Computed values

- Cs2AgGe3Sb (space group #198): DFT (r2SCAN) formation energy per atom -0.21 eV per atom
- MgWSiN4 (space group #82): hybrid DFT (HSE06) computed bandgap energy 3.64 eV
- MgS2Br4 (space group #18): r2SCAN+rVV10 formation energy per atom -0.70 eV per atom
- YGaO3 (space group #62): hybrid DFT (HSE06) computed bandgap energy 4.73 eV
- YB3O6 (space group P-1), (001) surface: r2SCAN+rVV10 specific surface energy 0.20 J/m^2
- BaAl2HfO6 (space group #2): DFT (r2SCAN) compression modulus 99 GPa
- TiWO5 (space group #62): r2SCANh total magnetic moment per atom 0.00 μB/atom
- CsC9 (space group #12): DFT (r2SCAN) compression modulus 101 GPa
- (121)-oriented Zr3Te surface (space group #82): DFT (r2SCAN) specific surface energy 1.36 J/m^2
- Sr2Ti6O13 (space group #12): r2SCAN+U+rVV10 mean atomic volume 12.3 Å³ per atom [experiment: volume 12.38 Å³/atom (diffraction)]
- AgIn(SO4)2 (space group #12): r2SCANh total magnetic moment per atom 0.00 μB/atom
- KNaBa4C12H7 (space group P3m1): DFT (r2SCAN) D_calc 3.40 g/cm³, decomposition energy ΔEd (compound minus competing phases) 21 meV per atom, atomisation energy per atom 5.00 eV per atom, density of states at the Fermi energy 0.12 per eV per atom
- yavapaiite-type BaSn(PO4)2: DFT (r2SCAN) shear modulus 42 GPa, modulus of elasticity 104 GPa
- SrNiO2 (space group #47): r2SCAN+U compression modulus 119 GPa
- Pb2OIF (space group #67), against: water: G0W0 from r2SCAN computed G₀W₀ quasiparticle band gap 3.50 eV
- ScPtGa2 (space group #63): DFT (r2SCAN) mean atomic volume 16.9 Å³ per atom